With PBE+D3(BJ), we obtain for a neutral vacant Ga site (Va_Ga) (site 3 of 4) in δ-GaSe (calculated in a cell of 48 atoms) a mean outward shift of the defect site's first shell of neighbours of -0.626 Å and a largest shift of a host atom of 1.198 Å.
Calculations on SiC [C2] with GFN1-xTB (tight binding) yield a density of states within about 0.4 eV of the Fermi level of 0.205 states/eV per atom.
Calculations on InGa3As2Sb2 [P3m1] with PET-MAD-S 1.6 (machine-learned potential) yield an elastic constant C44 of 24.71 GPa and a highest zone-centre vibration of the computed cell of 251.9 cm⁻¹.
With r2SCAN, we obtain for the (11-20) surface of PbHgS2 [R3m] (6.1 Å film) an ionization potential of 5.53 eV.
With MEAM (force field), we obtain for MnFeCo [P3m1] a volume of 11.7 Å³/atom.
With PBE+D3(BJ), we obtain for Ga5P4As [Cm] a computed band gap of 1.19 eV. Measurements on Ga5P4As (alloy, F-43m) find a band gap of 2.2 eV (300 K).
Calculations on Si6CN7 [P-3] (distant dopant pair) with LDA (remark: doubtful: the moment doesn't fit the electron count, so bands are partly filled on this k-mesh) yield a net spin moment of the cell of 1 μB and a largest spin moment on one atom of 0.187 μB.
With LAK, we obtain for the (101) surface of Ir2ZnB2 [I4/mmm] (11.5 Å film) (remark: doubtful: it includes the strain energy of another functional's geometry) a surface energy of 1.93 J/m2.
Calculations on a neutral vacant Sb site (Va_Sb) (next to 1 Al and 3 Ga) in GaAlSb2 [R3m] (calculated in a cell of 28 atoms) with PBE yield a mean outward shift of the defect site's first shell of neighbours of -0.135 Å and a largest shift of a host atom of 0.653 Å.
Calculations on a sheet of Zr2SnPtS8 [C2/m] (1 layer) with HSE06 yield a computed band gap of 1.75 eV.
Calculations on MnFe3 [C2/m] with MEAM (force field) yield a shear modulus (Hill average) of 44.61 GPa, a Young's modulus (Hill average) of 122.4 GPa, a Poisson's ratio (Hill average) of 0.371, a longitudinal speed of sound in a polycrystal of 5.310 km/s, a transverse speed of sound in a polycrystal of 2.401 km/s and an elastic Debye temperature of 352.7 K.
Calculations on Hf substituting for V (3-fold site) in V5B2Si [Fmmm] (1 in 20) with PBE yield a substitution energy of 0.98 eV.
Calculations on a sheet of WS2 [P63/mmc] (4 layers) with r2SCAN yield an ionization potential of 5.26 eV. In the lab, WS2 (R3m) shows an ionisation energy of 5.74 eV (film, 1 layer).
Calculations on the (001) surface plane of HfNF [P-1] (thickness t = 5.3 Å) with PBE yield an ionization potential of 5.09 eV.
With r2SCAN, we obtain for the (10-10) surface plane of WZ AlAs (thickness t = 7.0 Å) an ionization potential of 5.66 eV. Experiment gives AlAs (F-43m) an ionisation energy of 6 eV.
With PBEsol, we obtain for Y2VPO8 [I-4m2] a volume of 12.5 Å³/atom.
Calculations on a neutral vacant W site (Va_W) in WVS2Se2 [P-6m2] (24-atom cell, chemical potentials of the pure elements) with PET-OMat-S (machine-learned potential) (remark: doubtful: it includes the strain energy of another functional's geometry) yield a formation energy of 4.22 eV.
Calculations on CoPtCu [P3m1] with EAM (force field) (remark: without LO-TO splitting) yield a highest zone-center phonon of 262 cm-1.
Calculations on Na2Li4MnCl8 [I4/mmm] with PBE yield a shear modulus (Hill average) of 12.47 GPa, a Young's modulus (Hill average) of 31.92 GPa, a highest zone-centre vibration of the computed cell of 313.1 cm⁻¹, a largest spin moment on one atom of 4.366 μB, an energy of mixing from Na6MnCl8 and Li6MnCl8 in the Fm-3m structure of 25.38 meV/atom and a Poisson's ratio (Hill average) of 0.280.
With r2SCAN, we obtain for tetragonal LaC2 a computed band gap of 0.00 eV. Measurements on it find a band gap of 0 eV (tI6 (CaC2 type), a metal, no gap).
Calculations on neutral antisite Sb on the Te sublattice (Sb_Te) in Sb2Se2Te [R3m] (35-atom supercell at +2% equibiaxial strain parallel to (0001), pure elements as reservoirs) with LDA (remark: doubtful: it includes the strain energy of another functional's geometry) yield a formation energy of 0.64 eV.
With PBE+D3(BJ), we obtain for the (110) surface plane of SrSi2 [I41/amd] (thickness t = 7.7 Å) (remark: doubtful: it includes the strain energy of another functional's geometry) a surface energy of 0.97 J/m2.
Calculations on a two-dimensional crystal of SnGeSe2 [P21/m] (2-layer slab) with vdW-DF-cx yield an electron affinity of 4.02 eV.
Calculations on the (010) surface plane of TaWSi4 [Cmmm] (thickness t = 4.0 Å) with PBEsol yield a mean distance to the nearest neighbour of 2.518 Å, a distance between the film's outermost nuclei of 2.477 Å and a shortest distance between two atoms of 2.477 Å.